crystal, symmetry, case, method, remark, computed energy gap [eV], measured
willemite-type Zn2GeO4, -, based on the r2SCAN crystal structure, PBEsol-1/2, -, 4.65, band gap = 4.6 eV (willemite)
VMoO5, P4/n, r2SCAN+U+rVV10 relaxed structure, G0W0 from r2SCAN+U, -, 2.71, "optical gap = 0.9 eV (direct allowed plot, lower of two edges, photoacoustic spectroscopy)"
Cr, Im-3m, -, r2SCAN0, -, 0.48, "band gap = 0 eV (a metal, no gap)"
weissbergite (TlSbS2), P-1, -, r2SCAN0, -, 2.97, "band gap = 1.54 eV (300 K, indirect, electroabsorption)"
RbPb2Br5, I4/mcm, -, HSE06+D3, -, 3.79, optical gap = 3.42 eV (polarized optical absorption edge)
CsVO3, Pbcm, -, revPBE+D3, -, 3.10, "optical gap = 3.4 eV (absorption edge, approximate)"
AlOCl, Pmmn, -, hybrid DFT (HSE06), -, 7.29, -
palmierite-type Sr3(PO4)2, -, -, B3LYP, -, 7.58, -
In2BP3O12, P6_3/m, -, hybrid DFT (HSE06), -, 6.07, -
FeOCl, Pmmn, r2SCAN+U+rVV10 relaxed structure, G0W0 from r2SCAN+U with spin-orbit coupling, -, 3.43, band gap = 1.9 eV
ordered Ba0.6Sr0.4TiO3, C2/m, -, hybrid DFT (HSE06), -, 3.29, "Ba0.6Sr0.4TiO3 (alloy, Pm-3m): optical gap = 3.1 eV (ceramic, UV-vis absorption)"
geikielite (MgTiO3), -, -, HSEsol, -, 5.40, band gap = 3.7 eV (298 K)
α-FeP4, -, based on the r2SCAN crystal structure, G0W0 from r2SCAN, -, 1.31, "band gap = 0.32 eV (monoclinic, 300 K, thermal gap, twice the resistivity activation energy, resistivity vs temperature)"
VOCl, Pmmn, -, r2SCANh, -, 2.30, band gap = 2.1 eV
K3SmAs2S8, C2/c, -, HSE06+D3, 4f levels left out, 2.77, band gap = 2.2 eV (UV/vis/NIR spectroscopy)
Ba3P3O10Cl, Pca2_1, based on the r2SCAN crystal structure, hybrid DFT (HSE06), -, 7.04, -
YLF (LiYF4), -, based on the r2SCAN crystal structure, r2SCAN with its own U and V, -, 8.94, "optical gap = 10.7 eV (single crystal, reflection spectra)"
SbSBr, Pnma, -, AM05, it relaxed far from the starting structure, 1.50, optical gap = 2.22 eV (optical absorption)
HoFeO3, Pnma, -, revPBE, 4f levels left out, 0.70, "band gap = 2.07 eV (orthorhombic GdFeO3-type perovskite, powder, 300 K, UV-Vis-NIR absorption)"
Ag3PO4, P-43n, on the r2SCAN structure, B3LYP, -, 2.14, -
BaMnF4, Cmc21, -, AM05, -, 2.69, -
olivine LiNiPO4, -, -, HSEsol, -, 5.37, "optical gap = 5.1 eV (powder, main absorption edge in diffuse reflectance)"
Na2B8O13, P2_1/c, -, DFT (r2SCAN), -, 6.20, -
La2O2Te, I4/mmm, -, SCAN, -, 2.43, -